Computed values

Calculations on KCrBr3 [No. 62] with HSE06 hybrid DFT yield a computed band-gap energy of 2.43 eV.
With r2SCAN+rVV10, we obtain for MnNiAs [No. 189] a formation energy from the elements of -0.41 eV per atom.
Calculations on K2C2O5 [C2] with r2SCANh yield an atomic volume of 14.2 A^3/atom.
Calculations on PrOs3B2 [No. 191] with DFT (PBE) yield a formation energy from the elements of -0.22 eV per atom.
With r2SCAN meta-GGA, we obtain for CsMoO3Cl [No. 62] an atomic volume of 22.9 A^3/atom.
Calculations on CsMoO2F3 [No. 74] with r2SCAN meta-GGA yield an atomic volume of 18.4 A^3/atom. Experiment gives it a volume of 17.89 Å³/atom (diffraction).
With r2SCAN+rVV10, we obtain for ordered CuI0.5Br0.5 [No. 122] a bulk modulus K of 50 GPa.
Calculations on Cs2LiScI6 [No. 225] with r2SCAN meta-GGA yield a formation energy from the elements of -1.59 eV per atom.
Calculations on Co2F7 [No. 1] with r2SCANh yield a maximum on-site magnetic moment of 2.95 μB, a net magnetization of 0.00 T and an energy of the lowest non-ferromagnetic order relative to the ferromagnetic state of 0.0 meV per magnetic atom.
Calculations on ZnSiTe3 [No. 12] with HSE06 hybrid DFT yield a computed band-gap energy of 1.43 eV.
Calculations on alpha-FeSO4 [Cmcm] with r2SCAN meta-GGA yield a maximum spin polarization of the current over all directions of 0.0 %, a largest altermagnetic band splitting of 0.00 eV, an average altermagnetic spin splitting of 0.000 eV and an altermagnetic (AM) stabilisation energy ΔE = min(E_non-AM) − min(EAM) of -3.9 meV per magnetic atom.
With r2SCAN+rVV10, we obtain for KHSO4 [No. 4] a crystallographic density Dx of 2.51 g/cm^3 and a crystal binding energy relative to isolated atoms of 4.23 eV per atom. In experiments on KHSO4 (mercallite, Pbca), the density is 2.322 g/cm³.
With r2SCAN meta-GGA, we obtain for Cs2PtSn [No. 63] a crystallographic density Dx of 5.42 g/cm^3, a crystal binding energy relative to isolated atoms of 2.83 eV per atom and an electronic DOS g(EF) of 0.677 per eV per atom.
Calculations on U5Sb3Te [No. 193] with DFT (PBE) yield an atomic volume of 26.0 A^3/atom.
With HSE06 hybrid DFT, we obtain for Gd2CF2 [P-3m1] an atomic volume of 15.6 A^3/atom.
With RPBE, we obtain for LaPrN2 [P3m1] (compare: mixture) (remark: 4f levels left out) a volume V from the Hammer–Hansen–Nørskov functional (RPBE) of 22.25 A^3/atom and an energy of formation E_f at the RPBE level of -1.138 eV per atom.
With r2SCAN meta-GGA, we obtain for Mn3CuSi4 [No. 146] a shear modulus of elasticity of 112 GPa and a Young's modulus E of 281 GPa.
Calculations on Sr5In3 [No. 140] with r2SCAN meta-GGA yield an atomic volume of 39.8 A^3/atom. When Sr5In3 (I4/mcm) is measured, the volume is 39.25 Å³/atom (diffraction).
With r2SCAN+U+rVV10, we obtain for VSCl2 [No. 44] a maximum on-site magnetic moment of 1.25 μB, a net magnetization of 0.00 T and an energy of the lowest non-ferromagnetic order relative to the ferromagnetic state of -36 meV per magnetic atom.
With r2SCAN meta-GGA, we obtain for Ba(OH)Br [No. 62] a crystallographic density Dx of 4.43 g/cm^3, an energy relative to the most stable decomposition products of -47 meV atom⁻¹ and a crystal binding energy relative to isolated atoms of 4.35 eV per atom.
With DFT (PBE), we obtain for Pd6Ga2Ge [P-62m] an atomic volume of 15.4 A^3/atom.
Calculations on RbAu [No. 221] with HSE06 hybrid DFT yield a computed band-gap energy of 0.16 eV.
With r2SCAN+U, we obtain for MnFeO2(OH)2 [No. 9] a maximum on-site magnetic moment of 3.92 μB, a net magnetization of 0.00 T and an energy of the lowest non-ferromagnetic order relative to the ferromagnetic state of -97.7 meV per magnetic atom.
Calculations on TaRh2B2 [P31] with DFT (PBE) yield a magnetization M of 0.00 μ_B/atom.
Calculations on Y3Sn [No. 82] with r2SCAN meta-GGA yield a maximum on-site magnetic moment of 0.44 μB, a net magnetization of 0.27 T, a spin polarization ratio at the Fermi energy (absolute value) of 50 % and an energy of the lowest non-ferromagnetic order relative to the ferromagnetic state of 25 meV per magnetic atom.
Calculations on kesterite Cu2ZnSiTe4 with r2SCANh yield a formation energy from the elements of -0.29 eV per atom.
With DFT (PBE), we obtain for ScIr3B2 [P6/mmm] a crystallographic density Dx of 13.64 g/cm^3, an energy relative to the most stable decomposition products of 2 meV atom⁻¹, a crystal binding energy relative to isolated atoms of 7.05 eV per atom and an electronic DOS g(EF) of 0.18 per eV per atom.
Calculations on the (131) surface of ScMgAl [Cmmm] with r2SCAN meta-GGA yield a specific surface energy of 1.12 J/m².
With r2SCAN+U, we obtain for SrCoGeO4 [No. 9] an atomic volume of 14.4 A^3/atom.
With rev-vdW-DF2, we obtain for Tl2HgO2 [No. 12] a formation energy from the elements of -0.60 eV per atom.
Calculations on TlHg2GaSe4 [No. 23] with an optimally tuned hybrid (PBE-based, with a spin-orbit correction) yield a computed band gap indirectness (E_dir − Eg) from the optimally tuned hybrid of 0.57 eV.
Calculations on YFeBr [No. 164] with r2SCAN+rVV10 (remark: the magnetic order is undecided) yield a magnetization M of 0.39 μ_B/atom.